Benchmark for C6H16Cl4N2Pb (P21/c)

Volume: calculated: r2SCAN+rVV10 11.7 Å³/atom | lab: 12.00 Å³/atom (173 K, diffraction)